DFT results

Ag2CdThTe4 (P2/m) by PET-MAD-S 1.6 (machine-learned potential) => volume 29.3 Å³/atom
Y6P3TeSe2 (C2/m) by DFT (r2SCAN) => volume 24.3 Å³/atom
In4S2Te3Se (P1), +2% (010) biaxial strain by DFT (PBEsol) => volume 31.8 Å³/atom
YNiB2 (Amm2) by DFT (PBEsol) => volume 13.3 Å³/atom
Mg2ZrCu (I4/mmm) by hybrid DFT (HSE06) => volume 19.2 Å³/atom
Sr2Sb2O2S3 (C2/m), +1.2% (001) biaxial strain by MACE-MPA-0 (machine-learned potential) => volume 22.9 Å³/atom
Ag2ZnSiS2Se2 (Fmm2) by hybrid DFT (HSE06) => volume 22.7 Å³/atom
MgB2SeS3 (Cm) by PET-OMat-S+D3(BJ) (machine-learned potential) => volume 17.2 Å³/atom
K2RbPS4 (I-42m) by SOGGA => volume 30.4 Å³/atom
CsRb3TeHI (Imm2) by PET-MAD-S 1.6+D3(BJ) (machine-learned potential) => volume 41.2 Å³/atom
argyrodite Li6PO5Br by SevenNet-l3i5 (machine-learned potential) => volume 11.4 Å³/atom
LaAg4In (Cmmm) by HSE03 => volume 22.4 Å³/atom
corundum-type manganese(III) oxide by DFT (PBEsol) (remark: doubtful) => volume 8.8 Å³/atom [lab value: Mn2O3 (Ia-3): volume = 10.48 Å³/atom (diffraction)]
TaMoS4 (P1) by r²SCAN+D3(BJ) => volume 18.5 Å³/atom
scandium dioxide (C2/m) by BLYP => volume 11.2 Å³/atom
vacancy-ordered double perovskite rubidium hexachlorostannate, uniaxially strained by +1% along [001] by DFT (r2SCAN) => volume 29.4 Å³/atom [lab value: unstrained Rb2SnCl6 (Fm-3m): volume = 28.94 Å³/atom (diffraction)]